Calculated properties

crystal & symmetry & system & method & remark & result & observed \\
\hline
Co$_5$PdNi$_4$ & #156 & -2.25% biaxial (0001) strain at constant perpendicular cell length & GGA-PBEsol & - & average nearest-neighbour interatomic distance 2.411 Å; minimum distance from Ni to its nearest neighbors 2.402 Å; distance from Ni to its farthest first-shell neighbor 2.628 Å & - \\
Na3Li4VO6 & R3 & - & PBE+U & - & average volume per atom 11 Å^3/atom & - \\
PdAg$_3$ & #139 & +3% [001] uniaxial strain & DFT-LDA & - & average volume per atom 16 Å^3/atom & - \\
calcite-type indium(III) borate & - & - & DFT-LDA & - & computed minimum vertical band gap 3.245 eV & - \\
ordered Zr$_{0.5}$Ti$_{0.5}$SnS$_4$ & #12 & -3.6% biaxial (001) strain at constant perpendicular cell length & GGA-PBEsol & - & strain-induced change in total energy 22.44 meV per atom; direction-averaged in-plane stress σ$_{ip}$ (positive for tension) -4.568 GPa & - \\
Pb$_2$SnTiO$_6$ & #123 & - & mBJ & - & computed VBM–CBM gap 2.5 eV & - \\
ordered ZnS$_{0.875}$Se$_{0.125}$ & #6 & +1.5% [010] uniaxial strain & GGA-PBE & - & average volume per atom 21 Å^3/atom & - \\
AlB$_2$As$_2$P & #156 & - & MACE-MPA-0 (machine-learned potential) & - & ΔH$_f$ 0.0 eV per atom & - \\
LuBiAl$_2$O$_6$ & #155 & - & SevenNet-0 (machine-learned potential) & - & lowest zone-centre optic mode frequency (negative when imaginary) -110.9 cm⁻¹ & - \\
ZnGeO$_2$ & #129 & keeping the SnGeO$_2$ lattice & DFT-LDA & - & hole conductivity effective mass (directional harmonic mean) 0.993 mₑ & - \\
ordered TiNb$_{0.5}$Ta$_{0.5}$Si$_2$ & #47 & +0.8% (010) biaxial strain & GGA-PBE & - & distance from Si to its farthest first-shell neighbor 2.983 Å; strain perpendicular to the (010) plane -0.698 % & - \\
Eu2SeTe & P4/mmm & - & GGA-PBEsol & - & average volume per atom 30 Å^3/atom & - \\
yttrium orthoniobate (YNbO$_4$) & #13 & - & RPBE & - & average volume per atom 13 Å^3/atom & YNbO4 (C2/c): volume = 12.36 Å³/atom (diffraction) \\
zinc thioindate (ZnIn$_2$S$_4$) & - & two-dimensional (2D) nanosheet, uniaxially strained by +3% along a shortest lattice vector, transverse dimensions unchanged & PET-OMat-S (machine-learned potential) & - & strain-induced change in total energy 5.398 meV per atom; 2D uniaxial stress σ (positive in tension) 3.051 N/m & - \\
1T-titanium(IV) telluride & #164 & - & DFT-LDA & - & average volume per atom 25 Å^3/atom & volume = 26.76 Å³/atom (diffraction) \\
trigonal tellurium & - & - & PBE+D3+SOC & without LO-TO splitting & highest optical phonon frequency at Γ 129 cm⁻¹ & highest zone-centre phonon = 140 cm⁻¹ (trigonal, 300 K, Raman scattering) \\
ordered W$_{0.25}$Mo$_{0.75}$S$_{1.75}$Se$_{0.25}$ & #156 & -4.5% [1$\bar{1}$00] uniaxial strain & PBE+D3(BJ) & - & computed minimum vertical band gap 1.432 eV & - \\
w-boron nitride & - & +0.8% (11$\bar{2}$0) biaxial strain & GFN1-xTB (tight binding) & - & m$_e$* 1.52 mₑ & - \\
ordered Rb$_{0.75}$Na$_{0.25}$MgF$_3$ & #229 & +0.75% (111) biaxial strain & PET-OMat-S (machine-learned potential) & - & strain-induced change in total energy 0.642 meV per atom; direction-averaged in-plane stress σ$_{ip}$ (positive for tension) 0.997 GPa & - \\
PbCu$_2$S$_2$ & #139 & - & AM05 & without LO-TO splitting & highest optical phonon frequency at Γ 291 cm⁻¹ & - \\
Cs2SnF6 & P-3m1 & - & SevenNet-0 (machine-learned potential) & - & average volume per atom 21 Å^3/atom & - \\
NiZnAl$_2$ & #11 & +2% (010) biaxial strain & PET-OMat-S (machine-learned potential) & - & strain-induced change in total energy 6.180 meV per atom; direction-averaged in-plane stress σ$_{ip}$ (positive for tension) 3.499 GPa & - \\
SrGe$_6$N$_8$ & #44 & keeping the SrSi$_6$N$_8$ lattice & r²SCAN & - & m$_e$* 1.10 mₑ & - \\
AuCuSn$_2$ & #12 & -2% [001] uniaxial strain & GGA-PBE & - & average DOS within approximately ±0.4 eV of the Fermi level 0.371 states/eV per atom; tension-positive uniaxial stress -2.566 GPa & - \\
ordered YIn$_{0.5}$Ga$_{0.5}$O$_3$ & #146 & P = 12 GPa & LAK & - & average volume per atom 12 Å^3/atom & - \\
WReSe$_4$ & #8 & -0.8% (100) biaxial strain & PBE+D3(BJ) & - & a-axis length 13.08 Å; lattice parameter b 3.208 Å; unit-cell parameter c 5.640 Å; D$_{calc}$ 9.737 g/cc; average nearest-neighbour interatomic distance 2.513 Å; minimum distance from Re to its nearest neighbors 2.493 Å & - \\
TiMoN$_2$ & #164 & - & DFT-LDA & doubtful: it includes the strain energy of another functional's geometry & total energy with respect to the P$\bar{6}$m2 configuration with 12% unlike-atom pairs -26.59 meV per atom & - \\
Ga$_6$N$_5$As & #8 & - & LAK & - & average DOS within approximately ±0.4 eV of the Fermi level 0.033 states/eV per atom & - \\
HfTi$_2$VO$_8$ & #47 & - & GGA-PBEsol & - & average volume per atom 11 Å^3/atom & - \\
Ga5AlN6 & P31m & +1.5% biaxial strain in the (0001) plane, other dimensions held & GGA-PBE & - & lowest zone-centre optic mode frequency (negative when imaginary) 145.2 cm⁻¹; mean clamped-ion dielectric constant 5.857; long-wavelength refractive index n$_∞$ averaged over polarisation directions 2.420 & - \\
Tl$_9$Sb$_2$AsS$_9$ & #156 & +1% (11$\bar{2}$0) biaxial strain & HSE06@PBE & - & computed VBM–CBM gap 2.1 eV & - \\
HgZnGaSb$_2$ & #10 & - & PET-OMAD-S (machine-learned potential) & - & lowest zone-centre optic mode frequency (negative when imaginary) -26.26 cm⁻¹ & - \\